Computed values

* LiSrLa3MnO8 (Amm2): G0W0 from r²SCAN minimum direct quasiparticle gap within a single spin channel (G_0W_0, r²SCAN starting point) 3.93 eV, splitting between majority- and minority-spin conduction band minima in r²SCAN-based G0W0 0.00 eV, QP gap Eg from r2SCAN-based G0W0 3.91 eV, spin splitting ΔE_VBM (G₀W₀/r²SCAN) 0.00 eV
* CsNaNpS3 (Cmcm): r²SCAN volume 29.4 Å³/atom
* BeCrO4 (I-4), no spin: GGA-PBE formation enthalpy -2.06 eV atom⁻¹
* PuNi3-type YNi3: r²SCAN maximum on-site magnetic moment 0.38 μB, spontaneous magnetization 0.13 T, Fermi-level spin polarization magnitude 36 %, energy gain of the FM state over the most stable alternative spin configuration 4 meV per magnetic atom; vs expt.: ordered moment 0.065 μB (for Ni, neutron diffraction), saturation moment per atom 0.03 μB (magnetic measurement)
* BaCuFeO3 (C2/c): r²SCAN formation enthalpy -1.79 eV atom⁻¹
* Sc3SeBr7 (P3m1): r²SCAN+rVV10 crystal density 4.07 g cm⁻³, signed distance to the hull of all other phases (positive above) 19 meV atom⁻¹, atomization energy per atom 4.28 eV atom⁻¹
* LiLaPtAs2 (P4/nmm): r²SCAN formation enthalpy -1.09 eV atom⁻¹
* chalcopyrite-type LiPN2: derived from the RPA on formation and cohesion (on PBEsol's orbitals) RPA-calculated energy of formation per atom of nitrogen -1.64 eV